PET-OMat-S (machine-learned potential) predicts that tetragonal NbAlSr2O6 in P4/mmm has a Hill-averaged shear modulus G_H of 105.2 GPa, an E_VRH of 259.7 GPa, a second-order elastic constant C11 of 321.6 GPa, a second-order elastic constant C12 of 86.75 GPa, a second-order elastic constant C13 of 96.05 GPa and a second-order elastic constant C33 of 271.6 GPa.
PET-OMat-S (machine-learned potential) gives tetragonal ScYN2 in P4/mmm (-3% uniaxial strain along [100]) (remark: without LO-TO splitting) an ω_max(Γ) of 505 cm-1.
LDA gives orthorhombic SnPbMg2S4 in Cmmm an atomic volume of 21 A^3/atom.
As measured, unstrained Sr4P2O (I4/mmm) has a = 4.794 Å. PBE gives anti-Ruddlesden-Popper Sr4P2O (+1.5% biaxial strain in the (001) plane) an a of 4.897 Å, a cell length c of 15.91 Å, a density of 3.729 g/cm³, an avg. NN distance r_NN of 2.710 Å, a shortest center-to-vertex distance in the P coordination polyhedron of 3.018 Å and a largest P–ligand distance in the first coordination shell of 3.524 Å.
PBE predicts that tetragonal ZrOS (+0.75% biaxial strain in the (001) plane) has an electron effective mass m* of 0.44 m0.
optB88-vdW predicts that monoclinic Ti2NbTa3C6 in C2 (at 10 GPa) has an atomic volume of 11 A^3/atom.
HSE06 gives GaBP2 in P-4m2 a computed band gap E_g of 1.0 eV.
PBEsol gives tetragonal AgSi2 in I4/mcm a mean density of states in a window of roughly ±0.2 eV centred on E_F of 0.418 states/eV per atom.